First-principles data

SiSb2Te4 in R-3m was studied in rev-vdW-DF2, where its cell volume per atom equals 30.4 Å³ per atom.
Within DFT-PBEsol, B2AsP in P-4m2 is found to have a cell volume per atom of 12.6 Å³ per atom.
Nb3Hf2VGeSi2 in Amm2 was studied in DFT-r2SCAN, where its cell volume per atom equals 16.9 Å³ per atom.
Cs4Se2Te3S in P1 was studied in DFT-HSE06, where its cell volume per atom equals 44.7 Å³ per atom.
Within DFT-PBEsol, intermetallic SrMg2Cu2Sn2 in R-3m is found to have a cell volume per atom of 21.9 Å³ per atom.
Within N12, Sr2CaIn4O9 in R32 is found to have a cell volume per atom of 14.2 Å³ per atom.
lead metastannate (PbSnO3) in R-3c was studied in DFT-r2SCAN, where its cell volume per atom equals 13.5 Å³ per atom. When PbSnO3 (Fd-3m) is measured, the volume is 15.39 Å³/atom (diffraction).
CdHg4Se4Te in I-4m2 was studied in Stillinger-Weber (force field), where its cell volume per atom equals 29.1 Å³ per atom.
Ge2TeSeS5 in Cm was studied in r2SCAN+rVV10, where its cell volume per atom equals 22.0 Å³ per atom.
Within DFT-PBEsol, intermetallic SrCu4Ga4 in I4/m is found to have a cell volume per atom of 17.4 Å³ per atom.
the potassium lithium antimonide KLi2Sb in Pmmn was studied in DFT-r2SCAN, where its cell volume per atom equals 27.6 Å³ per atom.
Within DFT-r2SCAN, intermetallic Pt3Pd2 in I4/mmm is found to have a cell volume per atom of 15.1 Å³ per atom.